First-principles data

DFT (r2SCAN) predicts that AlNaCs2F6 in P-6m2, No. 187 has a volume of 17.4 Å³ per atom. Measurements on AlNaCs2F6 (R-3m) find a volume of 16.46 Å³/atom (diffraction).
DFT-LDA gives PtMn2O6 in C2/m, No. 12 a volume of 9.8 Å³ per atom.
DFT (r2SCAN) predicts that BiNaK2F6 in Fm-3m, No. 225 has a volume of 17.6 Å³ per atom.
DFT (r2SCAN) predicts that Cu2Li5Na2Cl11 in P-1, No. 2 has a volume of 20.9 Å³ per atom.
r²SCAN+rVV10 gives ordered CaBr0.5Cl1.5 in C2, No. 5 a volume of 27.2 Å³ per atom.
DFT (r2SCAN) gives U2BN in R-3m, No. 166 a volume of 14.1 Å³ per atom.
DFT (r2SCAN) gives cobalt phosphosulphide in P2_1/c, No. 14 a volume of 13.2 Å³ per atom.
DFT (PBEsol) gives V9As in R-3m a volume of 12.9 Å³ per atom.
DFT (r2SCAN) predicts that Zn3Li2NaP3 in R3m, No. 160 has a volume of 15.9 Å³ per atom.
DFT (PBE) predicts that Ir2V2Ti3Si in P-4m2, No. 115 has a volume of 14.5 Å³ per atom.
hybrid DFT (HSE06) predicts that K2Pt3S4 in Fmmm has a volume of 24.5 Å³ per atom.
r²SCAN+rVV10 predicts that BiCaCl2 in R-3m, No. 166 has a volume of 31.1 Å³ per atom.
DFT (r2SCAN) predicts that AgCsCl2 in Pa-3, No. 205 has a volume of 38.1 Å³ per atom. In experiments on AgCsCl2 (Cmcm), the volume is 29.84 Å³/atom (diffraction).
r²SCAN+rVV10 gives LiGeP in P6_3mc, No. 186 a volume of 18.6 Å³ per atom.
DFT (r2SCAN) gives Bi5PbIn4 in R3m, No. 160 (NM calculation) a volume of 38.7 Å³ per atom.
DFT (r2SCAN) gives LiSrC2N in P1 (no spin) a volume of 14.5 Å³ per atom.
DFT (r2SCAN) predicts that LiSrSF in P4/nmm has a volume of 17.5 Å³ per atom.
DFT (r2SCAN) gives TlP in F-43m a volume of 27.6 Å³ per atom.
DFT (PBE) gives Ti5Hg2O12 in P-4, No. 81 a volume of 47.2 Å³ per atom.
r²SCAN+rVV10 gives monoclinic bismuth sesquioxide a volume of 16.3 Å³ per atom. Experiment gives Bi2O3 (P21/c) a volume of 16.47 Å³/atom (diffraction).
DFT (r2SCAN) predicts that RbC2O2 in C2/m has a volume of 16.4 Å³ per atom.
DFT (r2SCAN) gives CrFe2MgO6 in Pna2_1, No. 33 a volume of 10.2 Å³ per atom.
DFT (r2SCAN) predicts that Co4BaKP4 in Cmmm, No. 65 has a volume of 17.7 Å³ per atom.
r²SCAN+U+rVV10 predicts that manganese(III) oxide hydroxide in P1, No. 1 has a volume of 9.2 Å³ per atom. As measured, MnO(OH) (Pnma) has a volume of 8.72 Å³/atom (diffraction).
DFT (r2SCAN) predicts that LaLuAl2O6 in Pmn21 has a volume of 10.5 Å³ per atom.
DFT (r2SCAN) gives AuNa2F5 in Immm, No. 71 a volume of 14.0 Å³ per atom.
DFT (PBE) predicts that Mg3S2F2 in R-3m, No. 166 has a volume of 17.9 Å³ per atom.
r²SCAN+rVV10 gives silver bismuth diselenide in P3m1, No. 156 a volume of 27.2 Å³ per atom. Experimentally, AgBiSe2 (R-3m) has a volume of 24.77 Å³/atom (diffraction).
r²SCAN+rVV10 predicts that Re3CuTe4Br2 in P-1, No. 2 has a volume of 26.3 Å³ per atom.
DFT (PBE) gives Nb3VO6 in R-3 a volume of 13.0 Å³ per atom.
DFT (PBE) gives Mg4BaGe2 in P4_2/mnm, No. 136 a volume of 24.6 Å³ per atom.
DFT (r2SCAN) gives BiCs2F6 in Fm-3m, No. 225 a volume of 22.6 Å³ per atom.